Task: estimate the LDA result for ZnMg2O3 [I4/mmm] (uniaxial strain ε = -1.6% along [100]).
Answer: strain energy per atom 2.327 meV per atom and uniaxial stress (tension positive) -5.075 GPa

Task: estimate the Tersoff (force field) result for SiGe [Cm] (at 1 GPa).
Answer: mean atomic volume 21.0 Å³/atom

Task: estimate the r²SCAN result for ordered BaZr0.5Ti0.5O3 [Pmm2] (remark: doubtful: it includes the strain energy of another functional's geometry).
Answer: formation energy from the elements -3.50 eV/atom

Task: estimate the PBEsol result for Ni2YSi2 [I4/mmm].
Answer: product of resistivity and electron mean free path along the c direction 7.562 10⁻¹⁶ Ω m²

Task: estimate the r²SCAN result for Cu2O [Pn-3m] (+3% uniaxial strain along [111], other dimensions held).
Answer: computed lowest direct band-gap energy E_dir 0.722 eV
In the lab, unstrained Cu2O (cuprite, Pn-3m) shows a band gap of 2.17 eV.

Q: What does HSEsol give for a sheet of SnHfS4?
A: The E_vac − E_VBM is 7.28 eV.

Task: estimate the r²SCAN result for AlMn6Si [Pm-3] (in the unit cell of Mo6AlSi).
Answer: density of states N(E) averaged over approximately E_F ± 0.2 eV 0.619 states/eV per atom, spin polarization around the Fermi energy -48.81 % and highest spin moment of any atom 3.774 μB

Q: What does PBEsol give for SnSb2O6 [R3] (ordered, space group R3, 35% unlike pairs)?
A: The total energy minus that of the R3 configuration in which 50% of pairs are unlike is -2.749 meV per atom.

Task: estimate the WC result for ordered Sn0.2Ge0.1Si0.7 [Cm].
Answer: computed bandgap 0.23 eV

Task: estimate the r²SCAN result for spinel-type Al2HgSe4.
Answer: arithmetic mean of the Voigt and Reuss shear moduli 27.65 GPa, Young's modulus E in the Hill approximation 73.41 GPa, elastic modulus C11 87.92 GPa, elastic modulus C12 62.45 GPa and elastic modulus C44 46.15 GPa

Task: estimate the PBEsol result for FeTe [Cmcm].
Answer: mean atomic volume 16.7 Å³/atom
When FeTe (P63/mmc) is measured, the volume is 17.67 Å³/atom (diffraction).

Task: estimate the PBEsol result for ZnO [P63mc] (remark: doubtful).
Answer: mean high-frequency relative permittivity 5.973 and directionally averaged long-wavelength refractive index 2.444
Experimentally, ZnO (2H, P63mc) has an electronic permittivity of 3.72. Experimentally, ZnO (wurtzite, P63mc) has a refractive index of 2.029 (300 K, one of two principal indices).